1. AgMn3O6 (P2/m): r²SCAN+U site magnetic moment (max.) 3.29 μB, saturation magnetization 0.09 T, energy by which FM order is favored over the best competing order -15 meV per magnetic atom
2. MnO5S (#62): r²SCAN+U site magnetic moment (max.) 2.25 μB, saturation magnetization 0.00 T, energy by which FM order is favored over the best competing order -2.4 meV per magnetic atom
3. Co3NaO4 (#121): r²SCAN+U site magnetic moment (max.) 2.77 μB, saturation magnetization 0.24 T, energy by which FM order is favored over the best competing order -89 meV per magnetic atom
4. FeNaK3Cl6 (#12): r²SCAN+U+rVV10 site magnetic moment (max.) 3.62 μB, saturation magnetization 0.00 T, energy by which FM order is favored over the best competing order -1 meV per magnetic atom
5. Ta4GaTe4Se4 (#216): PBE site magnetic moment (max.) 0.06 μB, saturation magnetization 0.02 T, absolute DOS spin polarization at EF 26 %, energy by which FM order is favored over the best competing order 0.0 meV per magnetic atom
6. Ce2TcSi3 (P6/mmm): PBE site magnetic moment (max.) 0.35 μB, saturation magnetization 0.00 T, absolute DOS spin polarization at EF 0.0 %, energy by which FM order is favored over the best competing order -1 meV per magnetic atom
7. CoCuF3 (#167): r²SCAN+U site magnetic moment (max.) 2.64 μB, saturation magnetization 0.00 T, energy by which FM order is favored over the best competing order -21 meV per magnetic atom
8. L10 FePd (P4/mmm): r2SCAN site magnetic moment (max.) 3.26 μB, saturation magnetization 1.49 T, absolute DOS spin polarization at EF 59 %, energy by which FM order is favored over the best competing order 88 meV per magnetic atom; vs measured: ordered moment = 3.01 μB (for Fe, extrapolated from room temperature to 0 K, by neutron diffraction); FePd (L1_0, P4/mmm): saturation magnetisation = 1.382 T (298 K)
9. Co4Cr2GeTe (#123): PBE site magnetic moment (max.) 2.82 μB, saturation magnetization 1.13 T, absolute DOS spin polarization at EF 77 %, energy by which FM order is favored over the best competing order 47 meV per magnetic atom
10. cotunnite-type UO2: r2SCAN site magnetic moment (max.) 1.63 μB, saturation magnetization 0.60 T, energy by which FM order is favored over the best competing order 14 meV per magnetic atom; vs measured: UO2 (fluorite, Fm-3m): ordered moment = 1.74 μB (for U)
11. Cu4Cs2ClF11 (#5): r2SCAN site magnetic moment (max.) 0.97 μB, saturation magnetization 0.00 T, energy by which FM order is favored over the best competing order -45 meV per magnetic atom
12. Mn3K2I8 (#166): r²SCAN+U+rVV10 (remark: the magnetic order is undecided) site magnetic moment (max.) 4.64 μB, saturation magnetization 0.35 T, energy by which FM order is favored over the best competing order 0.0 meV per magnetic atom
13. Y2BaH6 (#139): r2SCAN site magnetic moment (max.) 0.03 μB, saturation magnetization 0.03 T, absolute DOS spin polarization at EF 14 %
14. FeCdOCl3 (#63): r²SCAN+U site magnetic moment (max.) 3.63 μB, saturation magnetization 0.00 T, energy by which FM order is favored over the best competing order -174 meV per magnetic atom
15. CuLiSbO4 (#15): r²SCAN+D4 site magnetic moment (max.) 0.65 μB, saturation magnetization 0.00 T, energy by which FM order is favored over the best competing order -10 meV per magnetic atom
16. Nb7O12 (R-3): r2SCAN site magnetic moment (max.) 0.05 μB, saturation magnetization 0.05 T, absolute DOS spin polarization at EF 10 %